crystal & symmetry & case & method & remark & computed band gap [eV] & lab value \\
\hline
Ho2Ir3Ga9 & Cmcm, No. 63 & - & r2SCAN & 4f levels left out & 0.00 & - \\
Gd2Rh2Pb & Cmmm & - & r²SCAN+rVV10 & - & 0.00 & - \\
K2SrZn2O4 & C2/m, No. 12 & - & HSE06 & - & 3.52 & - \\
Ti4NH3 & R-3m, No. 166 & - & r2SCAN & - & 0.00 & - \\
CrZn15Ge16P32 & I-4, No. 82 & - & HSE06 & - & 1.27 & - \\
AgTaWO6 & R3, No. 146 & - & DD-r²SCANH with spin-orbit coupling & - & 3.12 & - \\
LaRhS3 & Pnma & - & G0W0 with spin-orbit coupling & - & 1.39 & - \\
IrGa3 & P42/mnm, No. 136 & - & HSE06 & without spin-orbit coupling & 0.17 & - \\
Ba8Bi15VO48 & P312, No. 149 & - & HSE06 & - & 2.59 & - \\
1T-HfSe2 & - & treated as non-magnetic & r²SCAN+rVV10 & - & 0.79 & HfSe2 (P-3m1): band gap 1.1 eV \\
Mg8MnIn7F40 & C2, No. 5 & - & HSE06 & - & 4.54 & - \\
SrLaMnTaO6 & Pc & - & HSE06 & - & 3.99 & - \\
CoAl15Ge16O48 & P312, No. 149 & - & HSE06 & - & 4.36 & - \\
TiSnO4 & Cmmm & - & r²SCAN+U & - & 2.36 & - \\
CdGa2SnN4 & I-42m, No. 121 & - & HSE06 & - & 1.37 & - \\
Y2MgBe2Si2O10 & P21/c, No. 14 & - & HSE06 & - & 6.75 & - \\